Computed values

Al3Pd4Si (space group R3, no. 146) was studied in DFT (r2SCAN), where its D_calc equals 7.802 g/cm³, its average nearest-neighbor distance equals 2.529 Å, its unit-cell parameter a equals 6.891 Å, its lattice parameter c equals 8.303 Å and its ⟨dNN⟩ (Si site, 13-fold coordination) equals 2.779 Å. cubic perovskite BiKO3 was studied in DFT (PBEsol), where its D_calc equals 6.544 g/cm³, its average nearest-neighbor distance equals 2.285 Å, its unit-cell parameter a equals 4.220 Å and its ⟨dNN⟩ (K site, 12-fold coordination) equals 2.984 Å. Experiment gives it a = 4.229 Å (cubic perovskite, high-pressure synthesised). chalcopyrite P2SnZn was studied in DFT (PBEsol), where its D_calc equals 4.580 g/cm³, its average nearest-neighbor distance equals 2.401 Å, its unit-cell parameter a equals 5.624 Å, its lattice parameter c equals 11.28 Å and its ⟨dNN⟩ (P site, 4-fold coordination) equals 2.440 Å. When it is measured, the density is 4.527 g/cm³ (chalcopyrite, X-ray) and a = 5.65, c = 11.3 Å. Al4As2PSb (space group P3m1, no. 156) was studied in DFT (PBEsol), where its D_calc equals 3.600 g/cm³, its average nearest-neighbor distance equals 2.455 Å, its unit-cell parameter a equals 4.047 Å, its lattice parameter c equals 13.35 Å and its ⟨dNN⟩ (Al site, 4-fold coordination) equals 2.489 Å. GeO2 (space group Ima2, no. 46) was studied in DFT (PBEsol), where its D_calc equals 3.017 g/cm³, its average nearest-neighbor distance equals 1.745 Å, its unit-cell parameter a equals 10.92 Å, its b equals 8.300 Å, its lattice parameter c equals 5.080 Å and its ⟨dNN⟩ (Ge site, 4-fold coordination) equals 1.752 Å. Experimentally, GeO2 (phase not stated) has a density of 4.25 g/cm³. AsBInP (space group P2221, no. 17) was studied in DFT (PBEsol), where its D_calc equals 5.128 g/cm³ and its average nearest-neighbor distance equals 2.200 Å. Within DFT (PBE), GaN4Sc2Y (space group R-3m, no. 166) (R-3m ordering, 20% unlike pairs) is found to have a D_calc of 5.325 g/cm³, an average nearest-neighbor distance of 2.262 Å, a unit-cell parameter a of 3.248 Å and a lattice parameter c of 62.36 Å. Within DFT (PBE), Al3Ga3N5Sb (space group P3m1, no. 156) is found to have a D_calc of 4.838 g/cm³, an average nearest-neighbor distance of 1.994 Å, a unit-cell parameter a of 3.170 Å, a lattice parameter c of 19.01 Å and a ⟨dNN⟩ (N site, 4-fold coordination) of 1.941 Å.